Simulation summary

Within r2SCAN+rVV10, VY₂Te₅ in C2, monoclinic (remark: the magnetic order is undecided) is found to have a maximum local moment m_max of 2.53 Bohr magnetons and a saturation magnetisation μ_0M_s of 0.14 T.
Within r2SCAN+rVV10, MnSb₂Se₅ in Cc, monoclinic is found to have a maximum local moment m_max of 3.54 Bohr magnetons, a saturation magnetisation μ_0M_s of 0.17 T, a spin polarization ratio at the Fermi energy (absolute value) of 54 % and an energy of the lowest non-ferromagnetic order relative to the ferromagnetic state of 17 meV per magnetic atom.
FeKTe₂ in I4̄2d, tetragonal was studied in r2SCAN+rVV10, where its maximum local moment m_max equals 3.43 Bohr magnetons, its saturation magnetisation μ_0M_s equals 0.00 T and its energy of the lowest non-ferromagnetic order relative to the ferromagnetic state equals -301 meV per magnetic atom.
Within r2SCAN, Mg₂Cu₂O₃ in Pm, monoclinic is found to have a maximum local moment m_max of 0.58 Bohr magnetons, a saturation magnetisation μ_0M_s of 0.00 T, a spin polarization ratio at the Fermi energy (absolute value) of 3 % and an energy of the lowest non-ferromagnetic order relative to the ferromagnetic state of -41 meV per magnetic atom.
Within r2SCAN+rVV10, CoAg₄S₃ in I4/mmm, tetragonal is found to have a maximum local moment m_max of 1.24 Bohr magnetons, a saturation magnetisation μ_0M_s of 0.00 T, a spin polarization ratio at the Fermi energy (absolute value) of 0.00 % and an energy of the lowest non-ferromagnetic order relative to the ferromagnetic state of -8 meV per magnetic atom.
Within r2SCAN, Co3Rh2Pt in P6322 is found to have a maximum local moment m_max of 2.18 Bohr magnetons, a saturation magnetisation μ_0M_s of 1.20 T, a spin polarization ratio at the Fermi energy (absolute value) of 66 % and an energy of the lowest non-ferromagnetic order relative to the ferromagnetic state of 107 meV per magnetic atom.
VMn₂Mg₂O₅ in Immm, orthorhombic was studied in r2SCAN+U, where its maximum local moment m_max equals 4.19 Bohr magnetons, its saturation magnetisation μ_0M_s equals 0.00 T and its energy of the lowest non-ferromagnetic order relative to the ferromagnetic state equals -138 meV per magnetic atom.
Sc₇N in R3̄m, rhombohedral was studied in r2SCAN (remark: the magnetic order is undecided), where its maximum local moment m_max equals 0.47 Bohr magnetons, its saturation magnetisation μ_0M_s equals 0.00 T, its spin polarization ratio at the Fermi energy (absolute value) equals 0.00 % and its energy of the lowest non-ferromagnetic order relative to the ferromagnetic state equals -1 meV per magnetic atom.
NiBi₂S₅ in P2/m, monoclinic was studied in r2SCAN+rVV10, where its maximum local moment m_max equals 1.29 Bohr magnetons, its saturation magnetisation μ_0M_s equals 0.00 T and its spin polarization ratio at the Fermi energy (absolute value) equals 93 %.
Ba4CaScRuMoO12 in Pmmn was studied in r2SCAN+U+rVV10, where its maximum local moment m_max equals 1.50 Bohr magnetons, its saturation magnetisation μ_0M_s equals 0.00 T and its energy of the lowest non-ferromagnetic order relative to the ferromagnetic state equals -28 meV per magnetic atom.
Experimentally, CrO2 (P42/mnm) has a saturation magnetisation of 0.647 T (298 K). Within r2SCAN+U, rutile CrO2 in P42/mnm is found to have a maximum local moment m_max of 1.91 Bohr magnetons, a saturation magnetisation μ_0M_s of 0.82 T, a spin polarization ratio at the Fermi energy (absolute value) of 100 % and an energy of the lowest non-ferromagnetic order relative to the ferromagnetic state of 167 meV per magnetic atom.
Measurements on CrSiTe3 (R-3) find an ordered moment of 2.86 μB (layered rhombohedral, single crystal, for Cr, 2 K, dc magnetization) and a saturation moment per atom of 0.6 μB (layered van der Waals honeycomb, single crystal, 2 K, isothermal magnetization). CrSiTe3 in R-3 was studied in r2SCAN+rVV10, where its maximum local moment m_max equals 3.20 Bohr magnetons, its saturation magnetisation μ_0M_s equals 0.25 T and its energy of the lowest non-ferromagnetic order relative to the ferromagnetic state equals 1 meV per magnetic atom.
Ni₄Co₃LiH₂ in P3̄m1, trigonal was studied in r2SCAN (remark: the magnetic order is undecided), where its maximum local moment m_max equals 2.02 Bohr magnetons, its saturation magnetisation μ_0M_s equals 0.97 T, its spin polarization ratio at the Fermi energy (absolute value) equals 64 % and its energy of the lowest non-ferromagnetic order relative to the ferromagnetic state equals 0.0 meV per magnetic atom.
CoPd5Si2 in Pmc21 was studied in r2SCAN, where its maximum local moment m_max equals 1.80 Bohr magnetons, its saturation magnetisation μ_0M_s equals 0.00 T, its spin polarization ratio at the Fermi energy (absolute value) equals 0.00 % and its energy of the lowest non-ferromagnetic order relative to the ferromagnetic state equals -13 meV per magnetic atom.
RuIrO5 in C2221 was studied in r2SCAN+U+rVV10, where its maximum local moment m_max equals 0.99 Bohr magnetons, its saturation magnetisation μ_0M_s equals 0.00 T and its spin polarization ratio at the Fermi energy (absolute value) equals 0.00 %.
TiFeAsSe₂ in P2₁/m, monoclinic was studied in r2SCAN+rVV10, where its maximum local moment m_max equals 2.39 Bohr magnetons, its saturation magnetisation μ_0M_s equals 0.00 T, its spin polarization ratio at the Fermi energy (absolute value) equals 0.00 % and its energy of the lowest non-ferromagnetic order relative to the ferromagnetic state equals -79 meV per magnetic atom.
V₃SrNSe₄ in Pmma, orthorhombic was studied in r2SCAN, where its maximum local moment m_max equals 1.56 Bohr magnetons, its saturation magnetisation μ_0M_s equals 0.00 T and its energy of the lowest non-ferromagnetic order relative to the ferromagnetic state equals -17 meV per magnetic atom.
Nb₂FeO₇ in P1, triclinic was studied in r2SCAN+U+rVV10, where its maximum local moment m_max equals 3.86 Bohr magnetons, its saturation magnetisation μ_0M_s equals 0.00 T and its energy of the lowest non-ferromagnetic order relative to the ferromagnetic state equals -8 meV per magnetic atom.
Within r2SCAN, CaZn2CoTe4 in Cm is found to have a maximum local moment m_max of 2.09 Bohr magnetons, a saturation magnetisation μ_0M_s of 0.00 T, a spin polarization ratio at the Fermi energy (absolute value) of 0.00 % and an energy of the lowest non-ferromagnetic order relative to the ferromagnetic state of -4 meV per magnetic atom.
Within r2SCAN+rVV10, Cr₂CuS₃Br in R3̄m, rhombohedral is found to have a maximum local moment m_max of 2.81 Bohr magnetons, a saturation magnetisation μ_0M_s of 0.55 T and an energy of the lowest non-ferromagnetic order relative to the ferromagnetic state of 4 meV per magnetic atom.
MoRa₂O₄ in Pnma, orthorhombic was studied in r2SCAN+U, where its maximum local moment m_max equals 0.87 Bohr magnetons, its saturation magnetisation μ_0M_s equals 0.00 T and its energy of the lowest non-ferromagnetic order relative to the ferromagnetic state equals -4 meV per magnetic atom.
Co₄HfLu in F4̄3m, cubic was studied in r2SCAN, where its maximum local moment m_max equals 1.39 Bohr magnetons, its saturation magnetisation μ_0M_s equals 0.57 T, its spin polarization ratio at the Fermi energy (absolute value) equals 38 % and its energy of the lowest non-ferromagnetic order relative to the ferromagnetic state equals 54 meV per magnetic atom.
Within r2SCAN, Fe₂CuCsSe₄ in Pma2, orthorhombic is found to have a maximum local moment m_max of 3.42 Bohr magnetons, a saturation magnetisation μ_0M_s of 0.00 T and an energy of the lowest non-ferromagnetic order relative to the ferromagnetic state of -387 meV per magnetic atom.
Within r2SCAN, Ru₄Fe₃Cr in P4/mmm, tetragonal is found to have a maximum local moment m_max of 3.29 Bohr magnetons, a saturation magnetisation μ_0M_s of 0.00 T and a spin polarization ratio at the Fermi energy (absolute value) of 0.00 %.